V2In2O7 (C2/m, no. 12)
functional: r2SCANh
maximum local magnetic moment: 0.79 Bohr magnetons
μ0M: 0.16 T

Sn2Fe (I4/mcm, no. 140)
functional: r²SCAN
maximum local magnetic moment: 2.51 Bohr magnetons
μ0M: 0.00 T
absolute DOS spin polarization at EF: 0.00 %
min(E_non-FM) − EFM: -63 meV per magnetic atom
measured: ordered moment = 1.7 μB (for Fe, at 5 K)

VMnCuO4 (Cmcm, no. 63)
functional: r2SCAN+U
maximum local magnetic moment: 4.20 Bohr magnetons
μ0M: 0.00 T
min(E_non-FM) − EFM: -7 meV per magnetic atom

Cu3InO6 (Cmmm)
functional: r²SCAN
maximum local magnetic moment: 0.92 Bohr magnetons
μ0M: 0.00 T
min(E_non-FM) − EFM: -49 meV per magnetic atom

Mn2Fe5 (P-1)
functional: r²SCAN
maximum local magnetic moment: 3.58 Bohr magnetons
μ0M: 1.73 T
absolute DOS spin polarization at EF: 28 %
min(E_non-FM) − EFM: -11 meV per magnetic atom

AlCo4Fe (C2/m, no. 12)
functional: r2SCAN+rVV10
maximum local magnetic moment: 2.98 Bohr magnetons
μ0M: 1.66 T
absolute DOS spin polarization at EF: 60 %
min(E_non-FM) − EFM: 59 meV per magnetic atom

CrScO3 (R3c, no. 161)
functional: r2SCAN+U
maximum local magnetic moment: 2.39 Bohr magnetons
μ0M: 0.00 T
min(E_non-FM) − EFM: -3 meV per magnetic atom
measured: CrScO3 (Pnma): ordered moment = 2.7 μB (for Cr, 1.5 K, neutron powder diffraction)

olivine-type Fe2SiSe4
functional: r²SCAN
maximum local magnetic moment: 3.41 Bohr magnetons
μ0M: 0.00 T
min(E_non-FM) − EFM: -85 meV per magnetic atom
measured: ordered moment = 4.04 μB (olivine-type orthorhombic, for Fe, 80 K, powder neutron diffraction)

V12O29 (C2/m, no. 12)
functional: r²SCAN
remark: the magnetic order is undecided
maximum local magnetic moment: 0.31 Bohr magnetons
μ0M: 0.05 T
absolute DOS spin polarization at EF: 93 %
min(E_non-FM) − EFM: 1 meV per magnetic atom

FeAg2GeSe4 (Pmn21, no. 31)
functional: r²SCAN
maximum local magnetic moment: 3.30 Bohr magnetons
μ0M: 0.00 T
min(E_non-FM) − EFM: -10 meV per magnetic atom

Ga5RhTi6 (P4/mmm, no. 123)
functional: r²SCAN
remark: the magnetic order is undecided
maximum local magnetic moment: 0.31 Bohr magnetons
μ0M: 0.04 T
absolute DOS spin polarization at EF: 2 %
min(E_non-FM) − EFM: -1 meV per magnetic atom

ZnBa4O (Immm, no. 71)
functional: r²SCAN
remark: the magnetic order is undecided
maximum local magnetic moment: 0.11 Bohr magnetons
μ0M: 0.02 T
absolute DOS spin polarization at EF: 25 %
min(E_non-FM) − EFM: 3 meV per magnetic atom

Mn2TlCl6 (P-31m, no. 162)
functional: r2SCAN+U+rVV10
maximum local magnetic moment: 4.42 Bohr magnetons
μ0M: 0.48 T
absolute DOS spin polarization at EF: 45 %
min(E_non-FM) − EFM: 31 meV per magnetic atom

Al8Fe4Th (I4/mmm, no. 139)
functional: r²SCAN
maximum local magnetic moment: 2.12 Bohr magnetons
μ0M: 0.00 T
absolute DOS spin polarization at EF: 0.00 %
min(E_non-FM) − EFM: -19 meV per magnetic atom
measured: ordered moment = 1 μB (powder, for Fe, 1.5 K, neutron diffraction)

Ga3Co2Mn (P4/mmm, no. 123)
functional: r²SCAN
maximum local magnetic moment: 3.33 Bohr magnetons
μ0M: 0.00 T
absolute DOS spin polarization at EF: 0.00 %
min(E_non-FM) − EFM: -9 meV per magnetic atom

Fe2SiO4 (Pnma)
functional: r2SCANh
maximum local magnetic moment: 3.47 Bohr magnetons
μ0M: 0.00 T
min(E_non-FM) − EFM: -18 meV per magnetic atom
measured: ordered moment = 4 μB (for Fe, 4.2 K, Fe II site)

hematite (Fe2O3)
functional: r2SCAN+U
maximum local magnetic moment: 3.89 Bohr magnetons
μ0M: 0.00 T
min(E_non-FM) − EFM: -254 meV per magnetic atom
measured: ordered moment = 4.9 μB (α, for Fe), saturation magnetisation = 0.00276 T (hematite (α), weak parasitic ferromagnetism, approximate)

W2RbO6 (R3m, no. 160)
functional: HSE06
maximum local magnetic moment: 0.25 Bohr magnetons
μ0M: 0.09 T
min(E_non-FM) − EFM: 2 meV per magnetic atom

Al5RuMn4 (Pmmm, no. 47)
functional: r²SCAN
maximum local magnetic moment: 3.21 Bohr magnetons
μ0M: 0.00 T
absolute DOS spin polarization at EF: 0.00 %
min(E_non-FM) − EFM: -17 meV per magnetic atom

RuMn3La4Si4 (P-4m2, no. 115)
functional: r2SCAN+rVV10
remark: the magnetic order is undecided
maximum local magnetic moment: 3.59 Bohr magnetons
μ0M: 0.09 T
absolute DOS spin polarization at EF: 0.00 %
min(E_non-FM) − EFM: -128 meV per magnetic atom

Nd2Co2In (Cmmm)
functional: r²SCAN
remark: 4f moments left out
maximum local magnetic moment: 1.61 Bohr magnetons
μ0M: 0.00 T
absolute DOS spin polarization at EF: 0.00 %
min(E_non-FM) − EFM: -35 meV per magnetic atom

MnBaP2O7 (P-1, no. 2)
functional: r2SCAN+U
maximum local magnetic moment: 4.19 Bohr magnetons
μ0M: 0.00 T
min(E_non-FM) − EFM: -3 meV per magnetic atom

Mn4Na3Te6 (C2/m, no. 12)
functional: r²SCAN
maximum local magnetic moment: 4.22 Bohr magnetons
μ0M: 0.00 T
absolute DOS spin polarization at EF: 0.00 %
min(E_non-FM) − EFM: -101 meV per magnetic atom

MnCo7 (I4/mmm)
functional: r²SCAN
maximum local magnetic moment: 3.31 Bohr magnetons
μ0M: 2.16 T
absolute DOS spin polarization at EF: 59 %
min(E_non-FM) − EFM: 138 meV per magnetic atom